DFT results

According to r2SCAN+rVV10, alpha-Sn (-1.2% equibiaxial strain in (001)) has an atomic volume of 34.4 Å³ per atom. As measured, unstrained Sn (Fd-3m) has a volume of 34.19 Å³/atom (diffraction). According to PET-MAD-S 1.6 (machine-learned potential), Ti4RuPd [P4/mmm] (-1% equibiaxial strain in (001)) has a wavenumber of the lowest-lying optical phonon at the Brillouin zone centre (negative if imaginary) of 99.37 cm-1. According to GGA-PBEsol, ScAl2Si2 [P-3m1] has a ρλ along the c-axis of 107.2 10⁻¹⁶ Ω m². According to PET-MAD-S 1.6 (machine-learned potential), Cu3TaS3Te [R3m] has an atomic volume of 22.0 Å³ per atom. At the EAM (force field) level, Ni3Al [Fm-3m] shows a wavenumber of the lowest-lying optical phonon at the Brillouin zone centre (negative if imaginary) of 184.7 cm-1. According to r²SCAN, Ir3Ga2Al [P4/mmm] (+1.5% biaxial strain in the (001) plane) has an atomic volume of 13.9 Å³ per atom. According to r2SCAN-L, Ta2WAl [Fm-3m] has an atomic volume of 16.9 Å³ per atom. At the GGA-PBEsol level, Si2CN4 [Aea2] (remark: without LO-TO splitting) shows a highest Γ-point phonon frequency of 2307 cm-1. At the HSE level, W3Ti [Ama2] (remark: doubtful: it includes the strain energy of another functional's geometry) shows a heat of formation of 0.11 eV/atom. According to r2SCAN+rVV10+SOC, Mo2CSi [Imm2] (remark: doubtful: the cells may differ in a second way, such as a distortion that only some of them made, so their differences needn't come from the stated change) has an average DOS within approximately ±0.2 eV of the Fermi level of 0.518 states/eV per atom and an avg. Fermi velocity vF of 4.108 10⁵ m/s. According to PET-OMat-S (machine-learned potential), BaFeO3 [Pm-3m] ((001) in-plane biaxial strain of -2.25%, no out-of-plane cell relaxation) (remark: without LO-TO splitting) has a highest Γ-point phonon frequency of 477 cm-1. At the HSE level, ZrGe2N4 [R3m] shows a calculated direct band gap of 2.066 eV. At the r²SCAN level, LaCuSe2 [Pmma] shows a density of 5.423 g/cm3, a mean nearest-neighbour distance of 2.646 Å, a unit-cell parameter a of 6.047 Å, a b lattice parameter of 6.011 Å, a c-axis length of 6.072 Å and a first-shell ⟨d⟩ at the Se site of 2.781 Å. When LaCuSe2 (monoclinic, P21/c) is measured, the density is 6.65 g/cm³ (X-ray). At the LAK level, Cs2TaBiO6 [Fm-3m] (remark: doubtful: it includes the strain energy of another functional's geometry) shows a heat of formation of -1.90 eV/atom. According to PET-MAD-S 1.6 (machine-learned potential), ZrPt5Sb [P4/mmm] has an elastic constant C44 of 48.10 GPa, a Hill-averaged Poisson ratio of 0.324, a vL (polycrystal) of 3.750 km/s, an aggregate shear-wave velocity VS of 1.915 km/s and a θD from the mean sound velocity of 244.4 K. At the HSE level, TaSi2C3 [P3m1] (-1% [0001] uniaxial strain) shows a wavenumber of the lowest-lying optical phonon at the Brillouin zone centre (negative if imaginary) of 54.88 cm-1.